Formula, Symmetry, System, Theory, Remark, Result, experimental value
HgMgO2, Pmmn, -, SevenNet-l3i5 (machine-learned potential), without LO-TO splitting, ω_max(Γ) 535 cm⁻¹, -
In2IrSr, Cmcm, -, optB88-vdW, -, mean density of states in a window of roughly ±0.2 eV centred on EF 0.507 states/eV per atom, -
CdAuKSe2, P2/c, -, r²SCAN, -, average volume per atom 28.9 Å3/atom, -
orthorhombic V2O5, Pmmn, -, LDA, -, harmonic average of the effective mass of holes over crystal directions 2.485 m0, -
hexagonal ZnTe, P6_3mc, -, WC, -, isotropic shear modulus μ (Hill approximation) 23.91 GPa; Young's modulus (Voigt–Reuss–Hill average) 62.02 GPa; C11 85.16 GPa; C12 37.80 GPa; C13 27.74 GPa, "ZnTe (F-43m): shear modulus 23.4 GPa, Young's modulus 61.3 GPa (bulk sample, nanoindentation)"
AlScSi2, P-3m1, -, HSE06, -, calculated band gap 0.00 eV, -
Ni3Co5, Cmmm, uniaxially strained by +1.5% along [100], PBEsol+SOC, -, calculated band gap 0.00 eV, -
AuNi4Ti, F-43m, 5 GPa, optB88-vdW, -, mean density of states in a window of roughly ±0.2 eV centred on EF 0.655 states/eV per atom, -
CoCuP, F-43m, on the lattice of CoCuAs, r²SCAN, -, bulk elastic modulus 113 GPa, -
PtGdPO, P4/nmm, -, mBEEF, -, optical reflectivity at a wavelength of 589 nm 15.58 %; real refractive index (589 nm) 2.187; imaginary refractive index (589 nm) 0.455; real refractive index (193 nm) 2.274; imaginary refractive index (193 nm) 1.397, -
KNaMnH6, P4/nmm, -, LDA, doubtful, harmonic average of the effective mass of holes over crystal directions 2.126 m0, -
MnCrV2, Fm-3m, -, MACE-MPA-0 (machine-learned potential), -, average volume per atom 12.2 Å3/atom, -
Pt3Pd5, I-4m2, -, HSE06, doubtful: it includes the strain energy of another functional's geometry, ΔHf -0.04 eV per atom, -
Au3Cd, I4/mmm, +2% uniaxial strain along [110], PET-OMat-S (machine-learned potential), -, "strain energy 0.893 meV/atom; uniaxial stress (+ tensile, − compressive) 0.669 GPa", -
Ba2TiSTe2Se, Immm, on the lattice of Ba2ZrSTe2Se, r²SCAN, -, mean density of states in a window of roughly ±0.2 eV centred on EF 0.199 states/eV per atom, -
FeB-type TiB, -, under biaxial strain of -1.2% in the (010) plane, PBEsol, -, mean density of states in a window of roughly ±0.2 eV centred on EF 0.492 states/eV per atom; strain energy 5.256 meV/atom; mean in-plane normal stress in the tension-positive convention -6.756 GPa, -
Hf2Zr2NbS10, P3m1, at 1.5 GPa, r²SCAN+D3(BJ), -, a-axis lattice constant 3.570 Å; lattice parameter c 28.49 Å; density 5.031 g cm⁻³; mean distance to the closest neighbouring atom 2.525 Å; shortest bond length from Nb to its first coordination sphere 2.509 Å; longest Nb–neighbour distance in the first coordination sphere 2.509 Å, -
Hf2Zr2C3O, R-3m, at 5 GPa, SOGGA11, -, mean density of states in a window of roughly ±0.2 eV centred on EF 0.287 states/eV per atom, -
rock-salt ThN, Fm-3m, -, CHGNet 0.3.0 (machine-learned potential), -, bulk elastic modulus 205 GPa, bulk modulus 175 GPa (high-pressure X-ray diffraction)
SbBSe, R-3m, under biaxial strain of +3% in the (0001) plane, r²SCAN-L, -, mean density of states in a window of roughly ±0.2 eV centred on EF 0.145 states/eV per atom, -
Cr2ScGe2, I4/mmm, -, HSE06, -, lowest Γ-point phonon frequency excluding acoustic modes (imaginary reported as negative) 85.29 cm⁻¹, -
Hf3Co2Cu3, P-62m, -, MS-B86bl, -, ΔHf -0.24 eV per atom, -
Cr2Ge4SeTe5, C2/m, -, SevenNet-0 (machine-learned potential), -, average volume per atom 25.3 Å3/atom, -
TiHfGe2O8, C2/m, -, MACE-MPA-0 (machine-learned potential), -, average volume per atom 10.7 Å3/atom, -